Computed values

Formula & Space group & Case & Functional & Remark & Result & expt. \\
\hline
1T-SiTe$_{2}$ & - & Ru on the Si site ($\mathrm{Ru_{Si}}$), 1 out of 9 & OFR2 & - & electronic DOS in a window of about ±0.4 eV centered on the Fermi energy 0.529 states/eV per atom & - \\
Al$_{2}$LaPt$_{3}$ & Cmcm & (110) face, 19.0 Å slab & HSE06 & doubtful: it includes the strain energy of another functional's geometry & surface energy per unit area 1.50 J/m^2 & - \\
Cu2Al2S3Se & C2 & Zn substituting for Al, 1 in 8 & r2SCAN+SOC & - & substitution energy E$_{sub}$ 1.34 eV & - \\
CuC$_{2}$NH$_{2}$Br & - & Te on the Br site ($\mathrm{Te_{Br}}$) in a sheet, 16.7% Te-doped & HSE06 & doubtful & computed widest gap in the density of states around E$_{F}$ 0.945 eV & - \\
Rh6Al2B & Fm-3m & (111) surface, 13.5 Å film & r²SCAN & - & mean NN distance 2.163 Å; slab thickness between the outermost nuclei 11.21 Å; minimum atomic pair distance r$_{min}$ 1.990 Å & - \\
MgTe & R-3m & - & rVV10 & - & average volume per atom 33.5 Å³/atom & MgTe (P63mc): volume = 33.00 Å³/atom (diffraction) \\
GaNbO$_{4}$ & I-4 & - & PBEsol & - & cell length a 5.961 Å; c lattice constant 8.430 Å & - \\
Al$_{3}$PtRhRu & Amm2 & (010) face, 8.3 Å slab & PBEsol & - & electron work function 4.92 eV & - \\